DFT results

At the GAM level, neutral interstitial He (He$_\text{i}$) in InAg$_5$Ca in I$\bar{4}$m2 (28-atom host supercell) shows a mean density of states in a window of roughly ±0.4 eV centred on E$_F$ of 0.366 states/eV per atom.

According to hybrid DFT (HSE06), Mg-site Ga (GaMg) in CuMgP in P6$_3$/mmc (sublattice concentration 1/24) has a mean density of states in a window of roughly ±0.4 eV centred on E$_F$ of 0.068 states/eV per atom.

According to DFT (r2SCAN), Se-site I (ISe) in BiLa$_3$Se$_2$ in P$\bar{3}$m1 (sublattice concentration 1/8) has a mean density of states in a window of roughly ±0.4 eV centred on E$_F$ of 0.516 states/eV per atom.

At the DFT-PBEsol level, AlCdY in Cmcm shows a mean density of states in a window of roughly ±0.4 eV centred on E$_F$ of 0.616 states/eV per atom.

At the OFR2 level, a neutral Ru vacancy (VRu) in NiRuScSi$_2$ in I$\bar{4}$m2 (25-atom host supercell) shows a mean density of states in a window of roughly ±0.4 eV centred on E$_F$ of 0.476 states/eV per atom.

At the DFT (r2SCAN) level, a neutral Co vacancy (VCo) (next to 4 Al and 8 Co) in AlCo$_6$Ti in P4/mmm (32-atom host supercell) (remark: doubtful) shows a mean density of states in a window of roughly ±0.4 eV centred on E$_F$ of 0.696 states/eV per atom, a spin polarization around the Fermi energy of -59.33 %, a total spin moment per cell of 27.57 μ_B and a highest spin moment of any atom of 1.540 μ_B.

According to DFT-PBEsol, Rh$_2$MgSi in Fm$\bar{3}$m has a mean density of states in a window of roughly ±0.4 eV centred on E$_F$ of 0.372 states/eV per atom.

According to DFT (r2SCAN), Si-site As (AsSi) in Ni$_3$CoSi$_8$ in Fmmm (sublattice concentration 1/16) has a mean density of states in a window of roughly ±0.4 eV centred on E$_F$ of 0.200 states/eV per atom.

According to DFT-PBEsol, a neutral Nb-on-Au antisite defect (NbAu) in AuNb$_2$Ta$_3$ in P4/mmm (24-atom host supercell) has a mean density of states in a window of roughly ±0.4 eV centred on E$_F$ of 0.912 states/eV per atom.

At the DFT (r2SCAN) level, Hf substituting for Ti in TiWCo4 in P-6m2 (1 in 6) shows a mean density of states in a window of roughly ±0.4 eV centred on E$_F$ of 1.115 states/eV per atom, a spin polarization around the Fermi energy of -29.10 %, a total spin moment per cell of 40.48 μ_B and a highest spin moment of any atom of 1.772 μ_B.

At the hybrid DFT (HSE06) level, Ba$_6$O$_5$F in C2/m shows a mean density of states in a window of roughly ±0.4 eV centred on E$_F$ of 0.172 states/eV per atom.

At the r2SCAN+D3(BJ)-ATM level, Mg substituting for Zn in SrZnSn in P63/mmc (1 in 8) shows a mean density of states in a window of roughly ±0.4 eV centred on E$_F$ of 0.229 states/eV per atom.

At the vdW-DF-cx level, Co$_2$LiO$_4$ spinel shows a mean density of states in a window of roughly ±0.4 eV centred on E$_F$ of 0.946 states/eV per atom and a highest spin moment of any atom of 0.001 μ_B.

According to DFT (r2SCAN), a neutral Ir vacancy (VIr) in Au$_4$PdIr$_3$La$_8$ in R$\bar{3}$m (32-atom host supercell) has a mean density of states in a window of roughly ±0.4 eV centred on E$_F$ of 0.644 states/eV per atom.

At the DFT-PBEsol level, W on a lattice site (WSn) in diamond cubic Sn (sublattice concentration 1/32) (remark: doubtful: a missing or small moment may come from starting with too little spin, or none) shows a mean density of states in a window of roughly ±0.4 eV centred on E$_F$ of 0.268 states/eV per atom.

According to r2SCAN+SOC, SnPd$_7$Sb$_2$ in Fmmm has a mean density of states in a window of roughly ±0.4 eV centred on E$_F$ of 0.351 states/eV per atom.

At the DFT (LDA) level, Hf$_3$Sc$_2$N$_4$ in P$\bar{3}$m1 shows a mean density of states in a window of roughly ±0.4 eV centred on E$_F$ of 0.323 states/eV per atom.

According to DFT-PBEsol, Al$_6$Ni$_5$Pt in Pmmm has a mean density of states in a window of roughly ±0.4 eV centred on E$_F$ of 0.426 states/eV per atom.

At the DFT-PBEsol level, La-site Lu (LuLa) (next to 1 Sn and 5 Te) in SnLa$_5$Te$_4$ in I4/m (sublattice concentration 1/15) shows a mean density of states in a window of roughly ±0.4 eV centred on E$_F$ of 0.558 states/eV per atom.

At the DFT (LDA) level, V4AgGaC2 in P-6m2 shows a mean density of states in a window of roughly ±0.4 eV centred on E$_F$ of 0.589 states/eV per atom.

According to v2-sregTM, AlFeGe in I4mm has a mean density of states in a window of roughly ±0.4 eV centred on E$_F$ of 0.195 states/eV per atom, a spin polarization around the Fermi energy of 83.88 % and a highest spin moment of any atom of 1.151 μ_B.

According to LAK, Mg-site Ca (CaMg) in Rh$_2$Mg in Fd$\bar{3}$m (sublattice concentration 1/8) has a mean density of states in a window of roughly ±0.4 eV centred on E$_F$ of 0.841 states/eV per atom.

At the DFT-PBEsol level, a neutral Cu vacancy in La2PdCuGe2 in P-6m2 (24-atom cell) shows a mean density of states in a window of roughly ±0.4 eV centred on E$_F$ of 0.685 states/eV per atom.

According to hybrid DFT (HSE06), cubic CrN (remark: not the ground state) has a mean density of states in a window of roughly ±0.4 eV centred on E$_F$ of 0.043 states/eV per atom, a spin polarization around the Fermi energy of 84.38 % and a highest spin moment of any atom of 2.680 μ_B. In experiments on CrN (Fm-3m), the ordered moment is 2.4 μB (for Cr, in the orthorhombic phase below the Néel point, by neutron diffraction).

At the AM05 level, GaCrV$_6$ in Pm$\bar{3}$ shows a mean density of states in a window of roughly ±0.4 eV centred on E$_F$ of 1.085 states/eV per atom.

At the hybrid DFT (HSE06) level, Cd substituting for In in CaZnIn in Pnma (1 in 8) shows a mean density of states in a window of roughly ±0.4 eV centred on E$_F$ of 0.346 states/eV per atom.

At the DFT (r2SCAN) level, Cu$_4$AgIn$_3$Co$_2$ in Amm2 shows a mean density of states in a window of roughly ±0.4 eV centred on E$_F$ of 0.383 states/eV per atom, a spin polarization around the Fermi energy of -27.50 % and a highest spin moment of any atom of 1.855 μ_B.

At the r2SCAN+rVV10 level, Al$_4$Ni$_2$CoIr in R$\bar{3}$m shows a mean density of states in a window of roughly ±0.4 eV centred on E$_F$ of 0.360 states/eV per atom, a spin polarization around the Fermi energy of -18.75 % and a highest spin moment of any atom of 1.247 μ_B.

According to DFT (r2SCAN), a neutral Mg-on-Sr antisite defect (MgSr) (8-fold site) in AlMg$_3$Sr$_4$ in P4/mmm (32-atom host supercell) has a mean density of states in a window of roughly ±0.4 eV centred on E$_F$ of 0.754 states/eV per atom.

At the r2SCAN+rVV10 level, a neutral Pd vacancy (VPd) in AlPd$_6$Ba$_2$B in C2/m (30-atom host supercell) shows a mean density of states in a window of roughly ±0.4 eV centred on E$_F$ of 0.384 states/eV per atom.

At the DFT-PBEsol level, N-site O (ON) in In$_3$La$_9$N$_2$ in P$\bar{3}$m1 (sublattice concentration 1/4) shows a mean density of states in a window of roughly ±0.4 eV centred on E$_F$ of 0.921 states/eV per atom.

At the optB88-vdW level, Sn$_2$TlAl$_3$La$_3$ in Cm shows a mean density of states in a window of roughly ±0.4 eV centred on E$_F$ of 0.418 states/eV per atom.